First-principles data

[rVV10] CuMnBr6 in C2/m: a = 6.337 Å, b = 10.99 Å, unit-cell edge length c = 6.158 Å
[r²SCAN] LaRhAl2, (001) film, about 11 Å thick (on the ordered crystal's own axes), with In for the outermost Al: D(E) averaged from about 0.2 eV below to about 0.2 eV above EF = 0.672 states/eV per atom
[r²SCAN] Ca2AgIn5 in I4/mmm, In_i^× defect, 32 atoms per supercell: D(E) averaged from about 0.4 eV below to about 0.4 eV above EF = 0.398 states/eV per atom
[PBEsol] RbSrSb in P4/nmm: formation enthalpy = -0.76 eV/atom
[r²SCAN] SrAl2As2 in P63/mmc, V_Al^× defect, supercell size: 40 atoms, reference: pure elements (remark: doubtful: it includes the strain energy of another functional's geometry): energy of formation = 3.01 eV
[MACE-MPA-0 (machine-learned potential)] Ti3Ir2CoInGaAl in Pm: atomic volume = 15.4 Å³/atom
[HSE06] Ga4Al2P3Sb3 in P3m1, In_Ga defect (site 4 of 4), on 1 of 12 sublattice sites (remark: doubtful: it includes the strain energy of another functional's geometry): substitution energy E_sub = -0.06 eV
[r²SCAN] Al2PAs in P4/mmm: elastic constant C33 = 170.9 GPa, elastic constant C44 = 41.36 GPa, polycrystalline Poisson's ratio ν (Hill average) = 0.296, polycrystalline longitudinal elastic wave velocity vl = 6.460 km/s, polycrystalline transverse sound velocity = 3.474 km/s, Debye temperature from elastic wave velocities = 448.2 K
[HSE06] FrKI2 in R-3m, (10-10) surface, d_slab = 12.0 Å: γ_surf = 0.20 J/m²
[WC] AlB2 in P6/mmm, (11-20) surface, 9.0 Å film: D(E) averaged from about 0.2 eV below to about 0.2 eV above EF = 0.207 states/eV per atom
[r²SCAN] post-perovskite MgGeO3 in Cmcm, Mn substituting for Ge, 1 in 6: M_tot per cell = 3 Bohr magnetons, maximum site-projected spin moment = 2.639 Bohr magnetons
[HLE17] chalcopyrite MgSiAs2, Au_Si defect, 10% Au substitution: theoretical highest occupied to lowest unoccupied eigenvalue gap = 0.072 eV
[r²SCAN] Tc2P3 in C2/m: a = 12.34 Å, b = 3.110 Å, unit-cell edge length c = 9.012 Å, mass per unit volume = 6.686 g/cm3, mean nearest-neighbor separation = 2.318 Å, cell angle beta (conventional cell) = 123.9 degrees
[r²SCAN] TiSi4C5 in Imm2, B_C defect (next to 4 Si), on 1 of 25 sublattice sites: theoretical widest gap in the density of states around EF = 1.087 eV, theoretical highest occupied to lowest unoccupied eigenvalue gap = 0.000 eV
[PBEsol] MgSc5Ni4 in P4/mmm, (110) surface, d_slab = 8.9 Å: work function φ = 3.48 eV
[r2SCAN+rVV10] hexagonal ZnTe in P63mc, Fe_Zn defect, 5.56% Fe substitution (remark: doubtful: the run may have ended in a false, metastable or unconverged electronic or spin state): theoretical widest gap in the density of states around EF = 0.940 eV, theoretical highest occupied to lowest unoccupied eigenvalue gap = 0.000 eV; vs measured: ZnTe (P63mc): band gap = 2.3 eV (nanostructure, micro-photoluminescence of single nanowires at room temperature)